r²SCAN predicts that the (001) surface of monoclinic intermetallic Pd4Cu3 (C2/m) has a surface energy γ of 1.84 J/m2.
Boltzmann equation in r2SCAN predicts that orthorhombic Al5Sb3Te3 (Pmm2) has a relative coherence contribution to the lattice thermal conductivity at 300 K (r2SCAN) of 0.63 %, a highest-to-lowest directional ratio of lattice thermal conductivity κl at 300 K obtained by solving the BTE with r2SCAN force constants of 2.46, a minimum over directions of the lattice thermal conductivity κl at 300 K from r2SCAN Boltzmann transport of 5.46 W/m-K, a mean relative phonon linewidth at 300 K (r2SCAN) of 0.4 % and an average lattice thermal conductivity at 300 K from the Boltzmann transport equation with r2SCAN of 8.72 W/m-K.
r²SCAN gives CuRh2Te4 (Fd-3m) a density ρ of 7.73 g/cm^3, an energy relative to competing phases of 1 meV/atom, an E_coh of 3.81 eV/atom and a total DOS at the Fermi energy of 0.46 per eV per atom.
r2SCAN+rVV10 gives orthorhombic trizinc divanadate (Cmce) a net magnetization of 0.00 Bohr magnetons per atom.
r²SCAN predicts that orthorhombic lutetium manganese silicide LuMnSi (Pnma) has a 1/α at 30.4 nm (TDDFT) of 14.3 nm, a 1/α at 58.4 nm (TDDFT) of 38.4 nm, a TD-DFT reflectivity R at λ = 30.4 nm of 1.05 % and a TD-DFT reflectivity R at λ = 58.4 nm of 3.76 %.
HSE predicts that ZrSeS (P3m1) has a calculated Eg of 1.32 eV. As measured, ZrSeS (alloy, P-3m1) has a band gap of 1.32 eV (optical absorption).
HSE predicts that orthorhombic lithium manganese iron oxide LiMnFeO4 (Imma) has a calculated minimum direct band gap of 3.09 eV.
r²SCAN predicts that the (110) surface of tetragonal intermetallic NbAu (P4/nmm) has a surface energy γ of 1.66 J/m2.
r²SCAN predicts that orthorhombic silver(I) sulfide (P212121) (wavelength: 633, thickness: 10) has a power reflection coefficient at 633 nm of 33 %, a plasmonic quality factor −ε1/ε2 at 633 nm of 0.00, a L* value of 66, a colour coordinate a* of -2, a CIE 1976 colour parameter b* of -3 and a C* of 4.
r2SCAN+rVV10 predicts that monoclinic Rb2PO3 (C2/m) has a formation enthalpy of -2.31 eV/atom.
MPB, on r2SCAN with the gap of HSE06 predicts that tetragonal double perovskite Sr2GaSbO6 has a min. wavelength for anomalous dispersion (negative β2) in a waveguide of 649 nm.
r²SCAN gives tetragonal scandium titanium antimonide ScTiSb (P4/nmm) a bulk modulus K of 95 GPa.